Simulation summary

| Formula | Space group | System | Method | Remark | Result | measured |
|---|---|---|---|---|---|---|
| LiAgFe2O4 | Imma | - | PBE+U | - | lattice constant a 6.165 Å; lattice constant b 6.349 Å; lattice constant c 8.885 Å | - |
| orthorhombic NiPtSi2 | Pmc21 | - | DFT (PBE) | - | lattice constant a 3.500 Å; lattice constant b 11.71 Å; lattice constant c 5.401 Å; density 9.298 g/cm³; mean distance to the nearest neighbour 2.357 Å; shortest distance from Ni to its first shell of neighbours 2.329 Å | - |
| orthorhombic Sn2Cu2AuAg3 | Amm2 | P = 15 GPa | DFT (PBEsol) | - | lattice constant a 4.471 Å; lattice constant b 5.684 Å; lattice constant c 9.609 Å; density 12.04 g/cm³; mean distance to the nearest neighbour 2.716 Å; shortest distance from Ag to its first shell of neighbours 2.716 Å | - |
| orthorhombic ZrHfPbBaO6 | Pmmm | under uniaxial strain of -1% in the [010] direction | DFT (r2SCAN) | - | lattice constant a 4.177 Å; lattice constant b 5.835 Å; lattice constant c 5.918 Å; density 8.177 g/cm³; mean distance to the nearest neighbour 2.245 Å; shortest distance from Pb to its first shell of neighbours 2.917 Å | - |
| trigonal ZnPbSSe | P3m1 | under uniaxial strain of -0.75% in the [1-100] direction | PBE+D3(BJ) | - | lattice constant a 3.898 Å; lattice constant c 15.21 Å; density 6.333 g/cm³; mean distance to the nearest neighbour 2.548 Å; shortest distance from Se to its first shell of neighbours 2.758 Å; longest distance from Se to its first shell of neighbours 2.806 Å | - |
| BaSrTi2O6 | P4/mmm | - | DFT (PBE) | - | lattice constant a 3.983 Å; lattice constant c 7.963 Å; density 5.476 g/cm³; mean distance to the nearest neighbour 2.143 Å; shortest distance from Ti to its first shell of neighbours 1.949 Å; longest distance from Ti to its first shell of neighbours 2.032 Å | - |
| tetragonal Co2SrP2 | I4/mmm | - | DFT (PBEsol) | - | lattice constant a 3.719 Å; lattice constant c 11.45 Å; density 5.609 g/cm³; mean distance to the nearest neighbour 2.377 Å; shortest distance from Co to its first shell of neighbours 2.187 Å; longest distance from Co to its first shell of neighbours 2.187 Å | a = 3.776, c = 11.625 Å (synchrotron powder X-ray diffraction at 10 K) |
| orthorhombic Ni2Sr3O5 | Immm | biaxial ε_∥ = -2.4%, (100) plane | DFT (PBE) | - | lattice constant a 3.640 Å; lattice constant b 3.733 Å; lattice constant c 19.88 Å; density 5.657 g/cm³; mean distance to the nearest neighbour 2.068 Å; shortest distance from Ni to its first shell of neighbours 1.866 Å | - |
| trigonal V2Nb3Ta3N8 | P3m1 | - | DFT (r2SCAN) | - | lattice constant a 2.906 Å; lattice constant c 22.58 Å; density 10.41 g/cm³; mean distance to the nearest neighbour 2.180 Å; shortest distance from Nb to its first shell of neighbours 2.213 Å; longest distance from Nb to its first shell of neighbours 2.224 Å | - |
| orthorhombic NbTaCN | Amm2 | relaxed from Pm | DFT (PBEsol) | - | lattice constant a 4.415 Å; lattice constant b 4.413 Å; lattice constant c 13.23 Å; density 11.59 g/cm³; mean distance to the nearest neighbour 2.191 Å; shortest distance from Nb to another atom 2.184 Å | - |
| tetragonal Hf4CN3 | I4/mmm | P = 12 GPa | DFT (r2SCAN) | - | lattice constant a 4.479 Å; lattice constant c 8.987 Å; density 14.15 g/cm³; mean distance to the nearest neighbour 2.227 Å; shortest distance from Hf to its first shell of neighbours 2.205 Å; longest distance from Hf to its first shell of neighbours 2.288 Å | - |
| orthorhombic perovskite ZrSrO3 | Pnma | under uniaxial strain of -1% in the [010] direction | DFT (r2SCAN) | - | lattice constant a 5.856 Å; lattice constant b 8.136 Å; lattice constant c 5.818 Å; density 5.436 g/cm³; mean distance to the nearest neighbour 2.180 Å; shortest distance from Sr to its first shell of neighbours 2.516 Å | ZrSrO3 (perovskite, Pnma): a = 4.101 Å (on the paper's own axes); unstrained ZrSrO3 (perovskite, Pnma): density 5.458 g/cm³ (from unit-cell volume) |
| In4PBi3 | Amm2 | +0.5% uniaxial strain along [010] | DFT (LDA) | - | lattice constant a 4.357 Å; lattice constant b 10.92 Å; lattice constant c 8.834 Å; density 8.824 g/cm³; mean distance to the nearest neighbour 2.865 Å; shortest distance from P to its first shell of neighbours 2.676 Å | - |
| trigonal MoZrCN | P3m1 | - | DFT (r2SCAN) | - | lattice constant a 3.099 Å; lattice constant c 5.630 Å; density 7.559 g/cm³; mean distance to the nearest neighbour 2.230 Å | - |
| monoclinic Ni3Co2Fe5 | P2/m | under uniaxial strain of -2% in the [010] direction | DFT (PBEsol) | - | lattice constant a 6.094 Å; lattice constant b 2.432 Å; lattice constant c 7.502 Å; density 8.917 g/cm³; mean distance to the nearest neighbour 2.432 Å; shortest distance from Co to its first shell of neighbours 2.432 Å | - |
| daubréelite (Cr2FeS4) | - | P = 8 GPa | DFT (PBE) | - | lattice constant a 9.620 Å; density 4.299 g/cm³; mean distance to the nearest neighbour 2.236 Å; shortest distance from S to its first shell of neighbours 2.193 Å; longest distance from S to its first shell of neighbours 2.343 Å; change in volume -8.134 % | Cr2FeS4 (daubreeite, spinel type, Fd-3m) at ambient pressure: a = 9.966 Å (298 K, X-ray diffraction); Cr2FeS4 (daubreelite, spinel, Fd-3m) at ambient pressure: density 3.81 g/cm³ |
| ZrTi3N4 | C2/m | -0.75% uniaxial strain along [001] | DFT (PBE) | - | lattice constant a 10.19 Å; lattice constant b 3.076 Å; lattice constant c 5.300 Å; density 5.903 g/cm³; mean distance to the nearest neighbour 2.114 Å; shortest distance from N to its first shell of neighbours 2.074 Å | - |
| trigonal TiSi3C4 | P3m1 | P = 1.5 GPa | DFT (PBEsol) | - | lattice constant a 3.113 Å; lattice constant c 20.68 Å; density 3.448 g/cm³; mean distance to the nearest neighbour 1.904 Å; shortest distance from Ti to its first shell of neighbours 1.958 Å; longest distance from Ti to its first shell of neighbours 2.067 Å | - |
| perovskite-type Mn4C | - | biaxial ε_∥ = -2%, (111) plane | DFT (PBE) | doubtful | lattice constant a 3.741 Å; density 7.359 g/cm³; mean distance to the nearest neighbour 2.019 Å; shortest distance from Mn to its first shell of neighbours 1.870 Å; longest distance from Mn to its first shell of neighbours 2.675 Å; strain normal to the (111) plane 1.431 % | unstrained Mn4C (Pm-3m): a = 3.873 Å (X-ray powder diffraction) |
| monoclinic AlIn5P6 | Pm | biaxial ε_∥ = +2%, (001) plane | DFT (PBE) | - | lattice constant a 7.343 Å; lattice constant b 4.241 Å; lattice constant c 10.08 Å; density 4.164 g/cm³; mean distance to the nearest neighbour 2.529 Å; shortest distance from In to its first shell of neighbours 2.564 Å | - |
| tetragonal IrTiO4 | I-4m2 | under uniaxial strain of -1% in the [110] direction | DFT (PBE) | - | lattice constant a 3.855 Å; lattice constant c 9.871 Å; density 6.885 g/cm³; mean distance to the nearest neighbour 1.976 Å; shortest distance from Ir to its first shell of neighbours 1.979 Å; longest distance from Ir to its first shell of neighbours 2.049 Å | - |
| wurtzite SiC | - | under uniaxial strain of +0.5% in the [0001] direction | DFT (PBE) | - | lattice constant a 3.090 Å; lattice constant c 5.099 Å; density 3.157 g/cm³; mean distance to the nearest neighbour 1.894 Å; shortest distance from C to its first shell of neighbours 1.894 Å; longest distance from C to its first shell of neighbours 1.914 Å | unstrained SiC (2H (wurtzite), P63mc): a = 3.08, c = 5.05 Å; unstrained SiC (2H wurtzite, P63mc): density 3.2 g/cm³ (single crystal, X-ray density, X-ray diffraction) |
| Na2SrV4 | Ima2 | - | DFT (PBE) | - | lattice constant a 12.46 Å; lattice constant b 17.82 Å; lattice constant c 6.644 Å | - |
| CoCuAl3 | P3m1 | +2% biaxial strain in the (11-20) plane | DFT (PBEsol) | - | lattice constant a 4.089 Å; lattice constant c 4.993 Å; density 4.750 g/cm³; mean distance to the nearest neighbour 2.437 Å; shortest distance from Al to its first shell of neighbours 2.373 Å; longest distance from Al to its first shell of neighbours 3.148 Å | - |
| orthorhombic VZrHf2 | Imm2 | biaxial ε_∥ = +1%, (001) plane | DFT (PBE) | - | lattice constant a 3.415 Å; lattice constant b 9.941 Å; lattice constant c 4.871 Å; density 10.03 g/cm³; mean distance to the nearest neighbour 2.846 Å; shortest distance from Hf to its first shell of neighbours 2.804 Å | - |
| orthorhombic MoWN2 | Imm2 | - | DFT (PBEsol) | - | lattice constant a 2.832 Å; lattice constant b 11.38 Å; lattice constant c 4.907 Å; density 12.93 g/cm³; mean distance to the nearest neighbour 2.163 Å; shortest distance from N to its first shell of neighbours 2.159 Å | - |
| tetragonal Ti3ZrO8 | P-4m2 | - | DFT (r2SCAN) | - | lattice constant a 3.843 Å; lattice constant c 9.893 Å; density 4.124 g/cm³; mean distance to the nearest neighbour 1.970 Å; shortest distance from Ti to its first shell of neighbours 1.956 Å; longest distance from Ti to its first shell of neighbours 1.995 Å | - |
| monoclinic AlGa6InN8 | Pm | biaxial ε_∥ = -1%, (010) plane | DFT (PBEsol) | - | lattice constant a 5.173 Å; lattice constant b 3.233 Å; lattice constant c 11.06 Å; density 6.032 g/cm³; mean distance to the nearest neighbour 1.932 Å; shortest distance from In to its first shell of neighbours 2.083 Å | - |
| rhombohedral InBi2SbTe6 | R3m | biaxial ε_∥ = +1.2%, (0001) plane | PBE+D3(BJ) | - | lattice constant a 4.378 Å; lattice constant c 58.66 Å; density 7.265 g/cm³; mean distance to the nearest neighbour 3.052 Å; shortest distance from Te to its first shell of neighbours 2.928 Å; longest distance from Te to its first shell of neighbours 3.248 Å | - |
| tetragonal ZnCs3Cl5 | I4/mcm | - | DFT (PBEsol) | - | lattice constant a 9.131 Å; lattice constant c 14.35 Å; density 3.562 g/cm³; mean distance to the nearest neighbour 2.783 Å; shortest distance from Zn to its first shell of neighbours 2.255 Å; longest distance from Zn to its first shell of neighbours 2.255 Å | a = 9.242, c = 14.493 Å (292 K, diffraction) |
| tetragonal Ni2CoSi6 | I4/mmm | - | DFT (PBEsol) | - | lattice constant a 3.785 Å; lattice constant c 15.99 Å; density 5.000 g/cm³; mean distance to the nearest neighbour 2.302 Å; shortest distance from Co to its first shell of neighbours 2.298 Å; longest distance from Co to its first shell of neighbours 2.298 Å | - |
| HfNb2CN2 | Imm2 | +2.4% uniaxial strain along [010] | DFT (PBEsol) | - | lattice constant a 3.128 Å; lattice constant b 4.508 Å; lattice constant c 9.506 Å; density 10.02 g/cm³; mean distance to the nearest neighbour 2.204 Å; shortest distance from C to its first shell of neighbours 2.171 Å | - |